Simulation summary

At the SevenNet-l3i5 (machine-learned potential) level, Al4 Co1 Ni2 Rh1 [Pmmm] shows a volume of 12.5 Å³/atom. At the PBEsol level, nickeline (nickel arsenide) [P63/mmc] (-1% biaxial strain in the (10-10) plane) shows a lowest optical phonon at the zone centre (negative if imaginary) of 109.8 cm⁻¹. According to AM05, C3 Nb1 Ta1 V1 [C2/m] (C2/m order with 67% unlike pairs) has a computed band gap of 0.00 eV. According to r²SCAN+rVV10, Ge2 In1 O6 Ta1 [P4/mmm] has an electron effective mass of 0.28 m_e. At the MACE-MPA-0 (machine-learned potential) level, SnGeS4 [I-4] (+2.4% uniaxial strain along [100], other dimensions held) shows an energy relative to the unstrained cell of 1.425 meV/atom and a uniaxial stress, positive in tension of 0.670 GPa. At the GW (G0W0@PBE) level, rock-salt calcium telluride [Fm-3m] shows a computed smallest direct gap of 4.121 eV. At the PBE level, CdHgS2 [P-4m2] shows a bulk modulus of 51 GPa. At the PBE level, body-centered cubic sodium shows a volume of 37.1 Å³/atom. Experimentally, Na (Im-3m) has a volume of 37.71 Å³/atom (5 K, diffraction). At the PBEsol level, a sheet of VS2 (on the lattice of NbS2) shows a computed band gap of 0.00 eV. According to PBEsol, an ultrathin sheet of CuInP2Se6 (CIPSe) (+2% uniaxial strain along a shortest lattice vector) has an ionization potential of 5.05 eV. At the MACE-MPA-0+D3(BJ) (machine-learned potential) level, tetradymite-type Sb2SeTe2 (+1.5% biaxial strain in the (0001) plane) shows an energy relative to the unstrained cell of 2.164 meV/atom and a mean in-plane stress, positive in tension of 0.765 GPa. At the PBE level, Al2 In1 N4 Sc1 [P3m1] shows an electron effective mass of 0.29 m_e. At the RPBE level, CoFe2O4 [Fd-3m] (remark: doubtful: it includes the strain energy of another functional's geometry) shows a formation energy of -0.89 eV/atom. Experiment gives it a formation enthalpy of -1089 kJ/mol, or -1.6119 eV/atom (298 K). At the revPBE level, C8 Pb1 Si7 [P3m1] shows a computed smallest direct gap of 0.797 eV. At the PBEsol level, Al5 As6 Ga1 [Pm] shows a mean distance from the As site to its 4 nearest neighbours of 2.459 Å. At the MACE-MPA-0 (machine-learned potential) level, Al2 Bi1 La1 O6 [P42/mcm] shows a highest zone-centre vibration of the computed cell of 698.4 cm⁻¹ and an energy relative to the I-42m order of 1.276 meV/atom.